Computed values

| Formula | Space group | System | Functional | Result | experiment |
|---|---|---|---|---|---|
| monoclinic AlSnF₅ | #12 | - | DFT (r2SCAN) | formation energy -3.22 eV/atom | - |
| GaSn7 | P-43m | (311) surface | DFT (r2SCAN) | surface energy 0.66 J/m2 | - |
| orthorhombic SrNb₃O₈ | #38 | - | r²SCAN, for the best-conducting or the mean polarisation | energy of the lowest plasmon for the best-conducting or the mean polarisation 1.80 eV | - |
| RbTlO2 | R-3m | carriers: electrons | PBEsol, with HSE06's band energies | electron mobility from full matrix elements, along the best axis 200 cm²/(V s); electron mobility in the basal plane, where the crystal is tetragonal, trigonal or hexagonal 200 cm²/(V s); electron mobility along c, where the crystal is tetragonal, trigonal or hexagonal 130 cm²/(V s); weighted electron mobility, the mobility times the density-of-states mass to the power 3/2 29 cm²/(V s); momentum relaxation time of electrons 31 fs; size of the Seebeck coefficient with 10¹⁸ electrons per cm³, by that model 290 μV/K | - |
| rhombohedral Ca₅Sm₂Rh | #166 | wavelength: 633, thickness: 10 | DFT (PBEsol) | least plasma energy over polarisations 2.75 eV; ratio of the second-greatest to the greatest of the three principal plasma energies 0.92; reflectance at 633 nm 58 %; plasmonic quality −ε1/ε2 at 633 nm 0.67; lightness L* 78; redness a* 2 | - |
| SrNb2O6 | P21/c | - | r²SCANh, of the electrons alone, at long wavelengths | birefringence 0.149; refractive index 2.111 | - |
| Y2NiRh | Fm-3m | - | DFT (r2SCAN) | volume 19.6 Å³/atom | - |
| cubic SnS₂ | #227 | - | hybrid DFT (HSE06) | computed band gap 2.15 eV | SnS2 (2H polytype, hexagonal layered, P-3m1): band gap 2.25 eV (single crystal, 300 K, FTIR optical absorption) |
| cubic CuSe | #216 | - | DFT (r2SCAN) | root-mean-square Fermi velocity 5.68 10⁵ m/s; plasma frequency along a 5.82 eV; plasma frequency along b 5.82 eV; plasma frequency along c 5.82 eV | - |
| Ga2SiPo | I-42d | start: r²SCAN, carriers: holes | G0W0 from r²SCAN | hole mass by G0W0, in the lightest direction 0.25 mₑ; hole mass by G0W0, in the heaviest direction 0.29 mₑ; assured density-of-states mass of the holes by G0W0 0.25 mₑ; complexity factor of the holes by G0W0 0.9; assured complexity factor of the holes by G0W0 0.9 | - |
| monoclinic Zr₅AlSi₂N | #15 | - | DFT (PBEsol) | phonon-limited resistivity at 300 K 115.2 μΩ cm | - |
| orthorhombic K₂HgCl₄ | #65 | - | r²SCAN+rVV10 | computed band gap 3.01 eV | - |